Formula & Space group & Case & Method & Remark & Result & experimental value \\
\hline
wurtzite zinc telluride & - & +1% biaxial strain in the (0001) plane & DFT-PBE & - & strain along the (0001) plane normal -0.501 % & - \\
Cr$_{5}$S$_{8}$ & P$\bar{3}$m1 & at 2 GPa & DFT (LDA) & - & N(E) within ~0.4 eV of E$_{F}$ 0.481 states/eV per atom; spin polarization near E$_{F}$ 65.66 %; maximum local spin moment 2.964 μB & - \\
WTiRu2O8 & P2/m & -0.75% uniaxial strain along [001] & DFT (r2SCAN) & - & N(E) within ~0.4 eV of E$_{F}$ 0.523 states/eV per atom; total energy per atom referenced to zero strain 0.328 meV/atom; uniaxial normal stress (compression negative) -0.918 GPa & - \\
Pb$_{3}$ZrTi$_{2}$O$_{9}$ & Pmm2 & +2% biaxial strain in the (001) plane & DFT-PBEsol & - & mean atomic volume 13.4 Å³/atom & - \\
Zr$_{2}$Al & I4/mcm & +0.5% biaxial strain in the (001) plane & WC & - & N(E) within ~0.2 eV of E$_{F}$ 1.145 states/eV per atom & - \\
NaAg$_{3}$O$_{2}$ & R$\bar{3}$m & at 7.5 GPa & SevenNet-0 (machine-learned potential) & doubtful: it relaxed to a cell whose proportions differ from the given one's by over 8% & mean atomic volume 17.1 Å³/atom & NaAg3O2 (Ibam) at ambient pressure: volume 16.00 Å³/atom (diffraction) \\
Mo2C & Pbcn & +3% uniaxial strain along [100] & PW91 & - & N(E) within ~0.4 eV of E$_{F}$ 0.623 states/eV per atom & - \\
TaVO$_{5}$ & Cm & - & DFT-PBE & doubtful & conduction-band effective mass 2.82 m0 & - \\
Ge$_{2}$PBr & - & 2D form, +1% biaxial strain in its plane & DFT-PBEsol & - & conduction band minimum below the vacuum level 4.39 eV & - \\
ordered Ge$_{0.5}$Si$_{0.5}$O$_{2}$ & Cmmm & -3% biaxial strain in the (001) plane & PET-OMat-S+D3(BJ) (machine-learned potential) & - & total energy per atom referenced to zero strain 23.30 meV/atom; mean in-plane stress (negative in compression) -15.11 GPa & - \\
ordered Sn$_{0.5}$Si$_{0.5}$Se$_{2}$ & Fmm2 & - & HSE06@PBE & - & theoretical minimum direct energy gap 1.811 eV & - \\
Li$_{2}$Cr$_{3}$TeO$_{8}$ & R$\bar{3}$m & - & DFT-PBEsol & - & total magnetic moment per atom 0.57 μB/atom & - \\
MgW & Cmmm & +1.5% biaxial strain in the (001) plane & DFT (LDA) & - & mean atomic volume 16.7 Å³/atom & unstrained MgW (P2/c): volume 32.58 Å³/atom (diffraction) \\
trigonal ReMo$_3$S$_4$Se$_4$ & P3m1 & +2% (0001) biaxial strain & PBE+D3(BJ) & - & a-axis length 3.263 Å; c-axis lattice parameter 24.43 Å; density ρ 6.769 g cm⁻³; mean nearest-neighbour (NN) spacing 2.450 Å; minimum distance from S to its nearest neighbors 2.375 Å; longest center-to-vertex distance in the S coordination polyhedron 2.420 Å & - \\
ordered PbS$_{0.5}$Se$_{0.5}$ & - & 2D form, +4% uniaxial strain along a shortest lattice vector, other dimensions held & HSEsol & - & theoretical minimum direct energy gap 1.827 eV & - \\
ordered Sr$_{0.5}$Ca$_{0.5}$TiO$_{3}$ & Imm2 & - & DFT-PBE & - & hole effective mass (harmonic mean over directions) 1.790 m0 & - \\
ordered InP$_{0.2}$As$_{0.8}$ & R3m & - & PBE+D3(BJ) & - & incompressibility 58 GPa & - \\
ordered WS$_{1.5}$Se$_{0.5}$ & - & 2D form, +1% biaxial strain in its plane & PET-OMAD-S (machine-learned potential) & - & total energy per atom referenced to zero strain 3.116 meV/atom; mean in-plane 2D stress (positive = tensile) 1.683 N/m & - \\
Ti$_{3}$C$_{2}$Si MAX phase & - & +1% uniaxial strain along [1-100] & TPSS & - & N(E) within ~0.4 eV of E$_{F}$ 0.307 states/eV per atom & - \\
Hf$_{2}$ZrSe$_{6}$ & - & 2D form & HSE06@PBE & - & theoretical band gap 1.26 eV & - \\
Pt$_{3}$Al & Pm$\bar{3}$m & - & DFT-PBEsol & - & formation energy from the elements -0.71 eV atom⁻¹ & Pt3Al (P4/mbm): formation enthalpy -0.7255 eV/atom (quoted from the de Boer 1988 and Pretorius 1991 compilations) \\
1T-hafnium(IV) selenide & P$\bar{3}$m1 & -1.5% biaxial strain in the (0001) plane & rev-vdW-DF2 & - & theoretical minimum direct energy gap 1.341 eV & unstrained HfSe2 (1T, P-3m1): smallest direct gap 2.02 eV (reflectivity) \\
Ti2W2CoCu3 & I4mm & - & MACE-MPA-0 (machine-learned potential) & - & polycrystalline shear modulus in the Voigt-Reuss-Hill approximation 28.56 GPa; Hill-averaged Young's modulus 81.62 GPa; second-order elastic constant C$_{11}$ 287.1 GPa; second-order elastic constant C$_{12}$ 114.2 GPa; second-order elastic constant C$_{13}$ 164.2 GPa; second-order elastic constant C$_{33}$ 267.9 GPa & - \\
kesterite copper zinc tin sulphide & - & +3% biaxial strain in the (001) plane & DFT-PBE & - & total energy per atom referenced to zero strain 8.263 meV/atom; mean in-plane stress (negative in compression) 2.186 GPa & - \\